Calculated properties

compound	symmetry	case	method	remark	result	measured
SbVC2	P63mc	-	PET-OMat-S (machine-learned potential)	-	G_Hill 38.20 GPa; polycrystalline Young's modulus (Hill) 102.5 GPa; elastic constant C11 199.8 GPa; elastic constant C12 103.9 GPa; elastic constant C13 66.93 GPa; elastic constant C33 132.3 GPa	-
Cd2WGeO6	R3	-	PBE+rVV10L	-	directionally averaged hole effective mass (harmonic mean) 1.415 m₀	-
FeAlNP	P3m1	-	DFT-PBE	not the ground state	DOS within ~0.2 eV of E_F 0.711 states/eV per atom; average v_F 2.738 10⁵ m/s; near-E_F spin polarization -29.36 %; maximum local spin moment 3.206 μ_B	-
Ta3NbC4	Pm-3m	under biaxial strain of +2.4% in the (001) plane, other dimensions fixed	PBE+SOC	-	computed E_gap 0.00 eV	-
Ta2ReMoP4	Pmm2	-	PET-OMAD-S (machine-learned potential)	-	cell volume per atom 14.6 Å^3/atom	-
monoclinic BaBiO3	C2/m	+3% equibiaxial strain in (100)	PBE+D3(BJ)	-	cell volume per atom 17.5 Å^3/atom	unstrained BaBiO3 (C2/m): volume 16.42 Å³/atom (diffraction)
Na4Mn4PAs3	Pmm2	NSP calculation	HSEsol	-	computed E_gap 0.00 eV	-
CuZrN2	R-3m	-	MACE-MPA-0 (machine-learned potential)	-	lowest zone-centre optic mode frequency (negative when imaginary) -88.41 cm^-1	-
zinc blende ZnS	-	sheared by +1.2% between the [001] and [110] axes	DFT-PBEsol	-	lowest zone-centre optic mode frequency (negative when imaginary) 277.8 cm^-1; orientationally averaged electronic relative permittivity ε_r,∞ 6.096; orientationally averaged refractive index in the long-wavelength limit 2.469	unstrained ZnS (zincblende, F-43m): electronic permittivity 5.07; unstrained ZnS (β, cubic, F-43m): refractive index 2.368 (single crystal, at 589 nm)
Eu2InAl3	R-3m	-	DFT (LDA)	-	net magnetization 2.31 μB per atom	-
rhombohedral perovskite LaGaO3	-	starting from the R3c structure	SevenNet-l3i5 (machine-learned potential)	-	formation energy from the elements -2.68 eV atom⁻¹	-
BaPSe3	P21/c	+0.8% uniaxial strain along [001]	DFT-PBE	doubtful	electron effective mass 1.11 m₀	-
Mg2SnSiN4	I-4	+1% equibiaxial strain in (001)	vdW-DF-C09	-	computed smallest direct gap 2.571 eV	-
zinc blende SnGe	-	-	r²SCAN+D3(BJ)	-	DOS within ~0.2 eV of E_F 0.014 states/eV per atom	-
MgZnO2	P3m1	+2% equibiaxial strain in (0001)	HSE06@PBE	-	computed E_gap 3.23 eV	MgZnO2 (alloy, P63mc): band gap 4.5 eV (film)
Ga2AlBN4	Cm	external pressure of 3 GPa	DFT-r2SCAN	-	computed E_gap 2.25 eV	-
FeCoNi2	Pmm2	-2% biaxial strain in the (001) plane	DFT-PBEsol	-	maximum first-shell bond length around cobalt 2.474 angstrom; lattice strain Δd/d_0 of the (001) planes 2.245 %	-
Lu2CoRu5B4	Cmmm	-	DFT-PBE	-	DOS within ~0.4 eV of E_F 0.638 states/eV per atom	-
TaNbAsP	Imm2	under biaxial strain of +3% in the (010) plane, other dimensions fixed	DFT-PBEsol	-	average nearest-neighbour interatomic distance 2.589 angstrom; d_min(P–first shell) 2.563 angstrom; maximum first-shell bond length around phosphorus 2.592 angstrom	-
Mg6CrNi3O12	R32	-	PBE+U	-	maximum local spin moment 2.900 μ_B	-
CdHgTe2	P3m1	-	Stillinger-Weber (force field)	-	cell volume per atom 33.8 Å^3/atom	-
TbP	I4/mmm	-	SevenNet-l3i5 (machine-learned potential)	-	cell volume per atom 23.1 Å^3/atom	TbP (Fm-3m): volume 23.00 Å³/atom (diffraction)
SnGe5N8	R-3m	-	PET-OMat-S+D3(BJ) (machine-learned potential)	-	lowest zone-centre optic mode frequency (negative when imaginary) 123.3 cm^-1	-
Zr2V3N5	R-3m	same cell size and shape as Zr2Nb3N5	DFT-PBE	doubtful	DOS within ~0.2 eV of E_F 0.921 states/eV per atom; near-E_F spin polarization 19.84 %; maximum local spin moment 1.366 μ_B	-